WC run on Pt3SeS5, freestanding sheet, biaxial strain ε_∥ = +1.5% finished: calculated minimum vertical band gap = 1.760 eV
GGA-PBEsol run on hexagonal Ge3Si in P-6m2, +2% strain along [0001], no Poisson relaxation (remark: doubtful: the gap is so narrow that the bands may be crossed or inverted) finished: calculated minimum vertical band gap = 0.308 eV
HSE06@PBE run on trigonal HfSiC2 in P3m1, -2% uniaxial deformation along [0001] finished: calculated minimum vertical band gap = 2.350 eV
GGA-PBEsol run on orthorhombic HfZr3O8 in Amm2, under biaxial strain of -3% in the (001) plane, other dimensions fixed finished: calculated minimum vertical band gap = 4.342 eV
PBE+D3(BJ) run on Sn3S4Se2 in P-3m1 finished: calculated minimum vertical band gap = 0.918 eV
HSE06@PBE run on Ga2AlN3 in P63mc finished: calculated minimum vertical band gap = 3.829 eV; vs measured: Ga2AlN3 (alloy, P63mc): band gap = 4.09 eV (film, photoluminescence peak)
PBE+D3 run on hexagonal Sn6SiO8 in P63mc, ε_biax = -2.4% in the (0001) plane finished: calculated minimum vertical band gap = 1.286 eV
GGA-PBEsol run on wurtzite gallium arsenide, +1.5% strain along [0001], no Poisson relaxation finished: calculated minimum vertical band gap = 0.221 eV; vs measured: unstrained GaAs (zincblende, F-43m): band gap = 1.42 eV (297 K, earlier measurement quoted from literature)